According to HSEsol, Al2InGa5As7Sb (Pm) (+0.5% uniaxial deformation along [001]) (remark: doubtful: the result may owe much to the strain of another method's geometry) has a theoretical E_gap of 0.3 eV.

At the optB88-vdW level, PbMn2F6 (P-31m) (ferromagnetic) shows a V/N of 16 Å³/atom.

At the rSCAN level, CuTlS2 (P-4m2) shows a heat of formation of -0.3 eV/atom. Experiment gives CuTlS2 (I-42d) a formation enthalpy of -98.61 kJ/mol (298 K, EMF with liquid electrolyte).

At the r2SCAN level, CoAg4Cu5 (P3m1) shows a lattice parameter a of 2.716 angstrom, a unit-cell parameter c of 21.90 angstrom, a density of 9.595 g/cc and an average nearest-neighbor distance of 2.615 angstrom.

At the PBEsol level, Ru2NiAl2 (I4mm) shows a heat of formation of -0.4 eV/atom.

According to HSE06, HfWTi2Si4 (Pmm2) (at 12 GPa) has a theoretical E_gap of 0.0 eV.

At the PET-OMat-S (machine-learned potential) level, Cu7Ru (Fm-3m) shows a Hill shear modulus of 48.50 GPa, a Young's modulus (Voigt–Reuss–Hill average) of 131.7 GPa, a stiffness matrix element C11 of 243.9 GPa, a stiffness matrix element C12 of 81.34 GPa, a stiffness matrix element C13 of 139.3 GPa and a stiffness matrix element C33 of 184.4 GPa.

According to r2SCAN+D3(BJ), C5H5NO3 (Pnma) has a wavenumber of the lowest-lying optical phonon at the Brillouin zone centre (negative if imaginary) of -48.76 1/cm.

At the r2SCAN level, Ni7Mg (Fm-3m) shows a DOS within ~0.2 eV of E_F of 0.984 states/eV per atom, a spin polarization ratio near the Fermi energy of -66.83 % and a highest spin moment of any atom of 0.756 Bohr magnetons.

According to PBEsol, holmium digallide (HoGa2) (Fd-3m) (with the lattice vectors of HoAl2) has an average nearest-neighbor distance of 2.903 angstrom and a ⟨d_NN⟩ (Ga site, 6-fold coordination) of 2.746 angstrom.

According to PBEsol, NiCu (Pm-3m) has a DOS within ~0.2 eV of E_F of 1.718 states/eV per atom, an average v_F of 1.816 10⁵ m/s, a spin polarization ratio near the Fermi energy of -33.08 % and a highest spin moment of any atom of 0.143 Bohr magnetons.

At the PBEsol level, Ga3Al2P2Sb3 (I-4m2) shows a Hill shear modulus of 35.48 GPa, a Young's modulus (Voigt–Reuss–Hill average) of 89.58 GPa, a stiffness matrix element C11 of 117.8 GPa, a stiffness matrix element C12 of 25.48 GPa and a stiffness matrix element C13 of 45.99 GPa.

According to PBEsol, W4ReMo3Sn4 (Amm2) ((100) in-plane biaxial strain of +1.5%, no out-of-plane cell relaxation) has a DOS within ~0.4 eV of E_F of 0.444 states/eV per atom, an elastic strain energy of 9.623 meV per atom and a mean in-plane stress σ_∥ (positive = tensile) of 5.160 GPa.

According to r2SCAN, Pt2Cu4Al (R3m) has a heat of formation of -0.1 eV/atom.

At the HSE06 level, Ti3In (P4/mmm) (remark: doubtful) shows an average v_F of 3.919 10⁵ m/s.

At the r2SCAN level, K2NaYCl6 (R-3) (-1.5% biaxial strain in the (0001) plane) shows a V/N of 28 Å³/atom.